According to PBEsol, α-calcium metal has a Hill-averaged shear modulus G_H of 8.32 GPa, a Young's modulus (Voigt–Reuss–Hill average) of 21.64 GPa, a stiffness matrix element C11 of 22.99 GPa, a stiffness matrix element C12 of 15.54 GPa, a stiffness matrix element C44 of 14.13 GPa and a VRH Poisson's ratio of 0.300. In experiments on it, the shear modulus is 7.4 GPa (fcc), the Young's modulus is 20 GPa (fcc), the C11 is 22.8 GPa (single crystal), the C12 is 18 GPa, the C44 is 14 GPa (single crystal) and the Poisson's ratio is 0.31 (fcc, polycrystal).

At the PBEsol level, burnt lime shows a Hill-averaged shear modulus G_H of 80.12 GPa, a Young's modulus (Voigt–Reuss–Hill average) of 195.3 GPa, a stiffness matrix element C11 of 230.0 GPa, a stiffness matrix element C12 of 58.69 GPa, a stiffness matrix element C44 of 76.62 GPa and a VRH Poisson's ratio of 0.219. Measurements on it find a shear modulus of 81.2 GPa (lime, 298 K, isotropic average), a Young's modulus of 181 GPa (polycrystal, 273 K), a C11 of 220.5 GPa (single crystal, 300 K, resonant ultrasound spectroscopy), a C12 of 62 GPa (200 K), a C44 of 80.6 GPa (298 K, quoted from Dragoo and Spain) and a Poisson's ratio of 0.21 (lime).

At the PBEsol level, barium hydride nitride [R-3m, No. 166] shows a Hill-averaged shear modulus G_H of 21.35 GPa, a Young's modulus (Voigt–Reuss–Hill average) of 53.67 GPa, a stiffness matrix element C11 of 75.16 GPa, a stiffness matrix element C12 of 24.71 GPa and a stiffness matrix element C13 of 20.14 GPa.

According to LDA, beta-mercury(II) sulfide has a Hill-averaged shear modulus G_H of 15.81 GPa, a Young's modulus (Voigt–Reuss–Hill average) of 43.99 GPa, a stiffness matrix element C11 of 78.04 GPa, a stiffness matrix element C12 of 61.70 GPa, a stiffness matrix element C44 of 24.56 GPa and a VRH Poisson's ratio of 0.391. In experiments on it, the C11 is 81.3 GPa (β, 300 K), the C12 is 62.2 GPa (cubic) and the C44 is 26.4 GPa (cubic).

According to PET-OMAD-S (machine-learned potential), cadmium(II) telluride [Cmc21, No. 36] has a Hill-averaged shear modulus G_H of 13.02 GPa, a Young's modulus (Voigt–Reuss–Hill average) of 35.27 GPa, a VRH Poisson's ratio of 0.355, a polycrystalline longitudinal sound velocity of 3.152 km s⁻¹, a shear sound speed (polycrystalline) of 1.496 km s⁻¹ and a Debye temperature from elastic constants of 154.3 K. In the lab, CdTe (F-43m) shows a shear modulus of 14 GPa (polycrystal, 298 K). In the lab, CdTe (zinc blende, F-43m) shows a Debye temperature of 163 K (from elastic constants). In the lab, CdTe (zincblende, F-43m) shows a Young's modulus of 37 GPa, a Poisson's ratio of 0.41, a longitudinal speed of sound of 3.4 km/s (300 K) and a transverse speed of sound of 1.7 km/s (300 K).

According to PET-OMAD-S (machine-learned potential), Al1 Nb1 Ru2 [Fm-3m, No. 225] has a Hill-averaged shear modulus G_H of 125.8 GPa, a Young's modulus (Voigt–Reuss–Hill average) of 319.1 GPa, a stiffness matrix element C11 of 402.3 GPa, a stiffness matrix element C12 of 143.5 GPa, a stiffness matrix element C44 of 123.4 GPa and a VRH Poisson's ratio of 0.269.

At the PET-OMAD-S (machine-learned potential) level, elemental potassium [Im-3m, No. 229] (pressurized to 6 GPa) shows a Hill-averaged shear modulus G_H of 3.41 GPa, a Young's modulus (Voigt–Reuss–Hill average) of 9.70 GPa, a stiffness matrix element C11 of 22.06 GPa, a stiffness matrix element C12 of 19.60 GPa, a stiffness matrix element C44 of 6.56 GPa and a VRH Poisson's ratio of 0.421. In the lab, K (Im-3m) at ambient pressure shows a Young's modulus of 3.4 GPa, a C12 of 3.15 GPa (single crystal) and a Poisson's ratio of 0.381 (Voigt-Reuss-Hill average of measured elastic constants). In the lab, K (bcc, Im-3m) at ambient pressure shows a shear modulus of 1.3 GPa. In the lab, K (cubic, Im-3m) at ambient pressure shows a C11 of 3.7 GPa (single crystal, 295 K) and a C44 of 1.88 GPa (single crystal, 295 K).

At the PET-OMAD-S (machine-learned potential) level, B2 ScCu [Pm-3m, No. 221] shows a Hill-averaged shear modulus G_H of 40.72 GPa, a Young's modulus (Voigt–Reuss–Hill average) of 106.2 GPa, a stiffness matrix element C11 of 126.0 GPa, a stiffness matrix element C12 of 72.50 GPa, a stiffness matrix element C44 of 53.97 GPa and a VRH Poisson's ratio of 0.304.

According to PET-OMAD-S (machine-learned potential), tetragonal silver gallium disulfide has a Hill-averaged shear modulus G_H of 20.36 GPa, a Young's modulus (Voigt–Reuss–Hill average) of 55.58 GPa, a stiffness matrix element C11 of 88.96 GPa, a stiffness matrix element C12 of 64.01 GPa, a stiffness matrix element C13 of 58.11 GPa and a stiffness matrix element C33 of 80.45 GPa. Experimentally, it has a shear modulus of 19 GPa, a Young's modulus of 52 GPa, a C11 of 87.9 GPa (tetragonal, single crystal, 298 K), a C12 of 56 GPa (average of published measurements), a C13 of 59.2 GPa (tetragonal, single crystal, 298 K) and a C33 of 75.8 GPa (chalcopyrite, Brillouin scattering).

At the PBEsol level, Ca1 Pb1 Te2 [P4/mmm, No. 123] shows a Hill-averaged shear modulus G_H of 23.59 GPa, a Young's modulus (Voigt–Reuss–Hill average) of 59.74 GPa, a largest normal-mode wavenumber at the simulation cell's Brillouin-zone center of 155.6 1/cm, a VRH Poisson's ratio of 0.266, a polycrystalline longitudinal sound velocity of 3.402 km s⁻¹ and a shear sound speed (polycrystalline) of 1.921 km s⁻¹.

According to PBEsol, wurtzite silver monoiodide has a Hill-averaged shear modulus G_H of 6.33 GPa, a Young's modulus (Voigt–Reuss–Hill average) of 17.89 GPa, a stiffness matrix element C11 of 42.72 GPa, a stiffness matrix element C12 of 30.88 GPa and a stiffness matrix element C13 of 28.02 GPa. Experimentally, it has a shear modulus of 4.4 GPa (β), a Young's modulus of 12 GPa (β), a C11 of 29.3 GPa (295 K), a C12 of 21.3 GPa (295 K) and a C13 of 19.6 GPa (wurtzite, 298 K).

According to PET-OMat-S (machine-learned potential), ordered Sc0.5In0.5N [P-4m2, No. 115] has a Hill-averaged shear modulus G_H of 45.62 GPa, a Young's modulus (Voigt–Reuss–Hill average) of 122.1 GPa, a stiffness matrix element C11 of 214.3 GPa, a stiffness matrix element C12 of 63.15 GPa, a stiffness matrix element C13 of 103.4 GPa and a stiffness matrix element C33 of 161.9 GPa.